8H-ZnS, +1.2% biaxial strain in the (11-20) plane by DFT-PBEsol → hole eff. mass (directional harmonic avg.) 0.417 m₀, strain energy 2.154 meV per atom, average in-plane stress (σxx + σyy)/2 (tensile > 0) 1.655 GPa [measured: unstrained ZnS (phase not stated): hole mass = 0.58 m_e (300 K, zincblende and wurtzite not distinguished)]
trigonal Sn3Sb2Se6 (P-31m), +0.75% shear strain between [11-20] and [0001] by PET-MAD-S 1.6 (machine-learned potential) → strain energy 0.158 meV per atom, shear stress σs 0.213 GPa
tetragonal Ti2MoPd (P4/mmm) by DFT-r2SCAN → ΔEf -0.44 eV/atom
HfTiCu3 (P4mm) by DFT-r2SCAN → magnetic moment per atom 0.06 μB/atom
trigonal Cd2Hg4S3Se3 (P3m1), +1.2% biaxial strain in the (0001) plane by PET-OMat-S (machine-learned potential) → strain energy 2.040 meV per atom, average in-plane stress (σxx + σyy)/2 (tensile > 0) 0.945 GPa
MgZrS2 (P63/mmc) by DFT-PBEsol → ΔEf -1.59 eV/atom
1T-PdSe2, started as C2/m by rVV10 → mean atomic volume 21.0 Å3/atom [measured: PdSe2 (Pbca): volume = 21.20 Å³/atom (diffraction)]
monoclinic Pb5S2Se2Te (C2/m) by DFT-HSE06 → lattice parameter a 13.74 Å, lattice parameter b 6.204 Å, c-axis length 9.717 Å, density ρ 7.842 g/cc, mean NN distance 2.974 Å, β (conventional cell) 134.9 deg
tetragonal FeGe2 (I4/mcm), +1.5% shear strain between [110] and [001] by MACE-MPA-0 (machine-learned potential) → strain energy 0.377 meV per atom, shear stress σs 0.548 GPa
tetragonal Ru2PtAl3 (P4/mmm) by HSE12 → DOS near EF (about ±0.2 eV) 0.174 states/eV per atom
orthorhombic UPt2 (Cmcm) by DFT-r2SCAN (remark: doubtful: it includes the strain energy of another functional's geometry) → ΔEf -0.90 eV/atom
tetragonal NiAg3 (P4/nmm), on the lattice of NiPt3 by MS2 → calculated energy band gap 0.00 eV
tetragonal RbCuWO4 (I-4), -3% biaxial strain in the (001) plane by DD-r2SCANH → calculated direct band gap 4.722 eV
Fe2Pt (P-3m1), at 10 GPa by DFT-r2SCAN → mean atomic volume 12.8 Å3/atom
rhombohedral MgLa2HfO6 (R-3) by DFT (LDA) → calculated direct band gap 4.588 eV
Fe6GaSi (P-6m2) by DFT (LDA) → DOS near EF (about ±0.2 eV) 1.243 states/eV per atom, DOS spin polarization near EF -1.02 %, maximum spin magnetic moment on a single atom 1.690 μB
tetragonal Co4In3Ge (P4/mmm), at 10 GPa by DFT-PBEsol (remark: doubtful) → magnetic moment per atom 0.06 μB/atom
monoclinic C6H6N2OS2 (P21) by vdW-DF → mean atomic volume 12.3 Å3/atom [measured: volume = 11.79 Å³/atom (203 K, diffraction)]
monoclinic Y2Si2S7 (C2/m) by HSE03 → calculated energy band gap 2.24 eV
TiMn2B4 (Immm) by DFT-PBEsol → mean atomic volume 8.3 Å3/atom
monoclinic La4AgAuSn4 (Cm) by PET-OMAD-S (machine-learned potential) → lowest optical-branch frequency at the BZ center (negative for an imaginary mode) 39.16 cm^-1
tetragonal TiMo5Ir2 (P-4m2) by DFT-r2SCAN → ΔEf -0.25 eV/atom
orthorhombic BiMoN3 (Ama2), +2% uniaxial strain along [100], other dimensions held by DFT-HSE06 → mean NN distance 1.937 Å, smallest first-neighbour distance of nitrogen 1.768 Å, d_max from N to its first coordination shell 2.080 Å
cubic SrVF6 (Fm-3m), on the lattice of SrMoF6 by DFT-r2SCAN → DOS spin polarization near EF 100 %, maximum spin magnetic moment on a single atom 0.883 μB